Simulation summary

Crystal & Symmetry & System & lab value & Theory & Remark & Result \\
\hline
LiFeSe2 & I41/amd & - & - & r²SCAN & - & net magnetization 0.77 Bohr magnetons per atom \\
PbCdSn4Te6 & P2/m, No. 10 & under 6 GPa & - & mBEEF & - & theoretical E_gap 0.00 eV \\
Ti3InO & Cmcm, No. 63 & - & - & r²SCAN & - & largest O–ligand distance in the first coordination shell 2.215 Å \\
TiCoGe & Pnma & - & - & MS2 & - & N(E) within ~0.4 eV of EF 0.695 states/eV per atom \\
C18H16N2O4 & P-1, No. 2 & (100) plane strained biaxially by -1% & - & r²SCAN & - & theoretical minimum direct band gap 2.921 eV \\
Cs2K2Zn4Sb3P & Cm & - & - & HSE & - & theoretical minimum direct band gap 0.774 eV \\
Ti2InN & P63/mmc & -0.8% biaxial strain in the (10-10) plane & - & r²SCAN & - & N(E) within ~0.2 eV of EF 0.534 states/eV per atom; E(ε) − E(0) 1.934 meV/atom; average in-plane stress (σxx + σyy)/2 (tensile > 0) -2.571 GPa \\
LiAu4 & Immm, No. 71 & - & - & SevenNet-l3i5 (machine-learned potential) & - & bulk modulus B 101 GPa \\
SrSb4 & P2_1/c, No. 14 & - & - & PET-MAD-S 1.6 (machine-learned potential) & - & bulk modulus B 27 GPa \\
ordered CdSnS0.5Te1.5 & P4mm, No. 99 & lattice fixed to that of Pb2Sn2STe3 & - & r²SCAN & - & reflectance R at λ = 589 nm 47.06 %; refractive index at 589 nm 3.522; refractive index at 193 nm 1.161; imaginary refractive index (193 nm) 1.623 \\
CN2OSe2 & P2_12_12_1, No. 19 & - & - & rev-vdW-DF2 & - & cell volume per atom 18.1 A^3/atom \\
Hg3Zn2CdSe3Te3 & Cm & - & - & optB88-vdW & - & theoretical E_gap 0.00 eV \\
NbW3S4Se4 & P-6m2, No. 187 & (0001) plane strained biaxially by -1% & - & rev-vdW-DF2 & - & cell volume per atom 19.2 A^3/atom \\
Bi2WO6 & Aea2 & -2% biaxial strain in the (100) plane & - & HSE & - & theoretical E_gap 3.31 eV \\
ordered Mg0.5Hg0.5SnSe2 & P2/m, No. 10 & - & - & rMS-RPBEl & - & theoretical E_gap 0.00 eV \\
rhombohedral Lu6MoO12 & R-3 & - & - & r²SCAN & - & directionally averaged hole effective mass (harmonic mean) 2.091 m0 \\
ordered Ba0.5Sr0.5Mn2O4 & P-31m, No. 162 & - & - & GGA-PBEsol & - & cell volume per atom 14.6 A^3/atom \\
HfTa & Pm-3m, No. 221 & (001) plane strained biaxially by -0.75% & - & GGA-PBEsol & - & N(E) within ~0.2 eV of EF 1.801 states/eV per atom; mean Fermi velocity ⟨vF⟩ 4.395 10⁵ m/s; E(ε) − E(0) -0.014 meV/atom; average in-plane stress (σxx + σyy)/2 (tensile > 0) -0.235 GPa \\
FeMn & R-3m & - & - & LDA (VWN) & not the ground state; doubtful & N(E) within ~0.2 eV of EF 1.656 states/eV per atom; mean Fermi velocity ⟨vF⟩ 3.103 10⁵ m/s \\
ZrRuCoIn & F-43m, No. 216 & - & - & GGA-PBEsol & - & crystal density 9.710 g cm⁻³; mean NN distance 2.729 Å; a 6.303 Å; mean distance between the indium site and the 8 closest atoms 2.729 Å \\
dicobalt boride & I4/mcm, No. 140 & FM & Co2B (tetragonal CuAl2-type, I4/mcm): ordered moment 0.8 μB (for Co) & DFT-LDA & - & N(E) within ~0.4 eV of EF 1.148 states/eV per atom; spin polarization near EF -40.88 %; maximum site-projected spin moment 0.800 μ_B \\
Sr2In6Ga & P-3m1, No. 164 & lattice fixed to that of Sr2In6Sn & - & GGA-PBEsol & - & bulk modulus B 33 GPa \\
Al6MoO12 & R-3 & - & - & MACE-MPA-0+D3(BJ) (machine-learned potential) & without LO-TO splitting & top zone-centre optical mode 824 cm^-1 \\
K2MnSe2 & Ibam, No. 72 & - & - & PET-OMat-S (machine-learned potential) & not the ground state & shear modulus (VRH average) 9.55 GPa; polycrystalline Young's modulus (Hill) 24.83 GPa; Poisson's ratio from the Hill-averaged bulk and shear moduli 0.300; vL (polycrystal) 3.282 km/s; isotropic aggregate VS 1.755 km/s; θD^el 185.4 K \\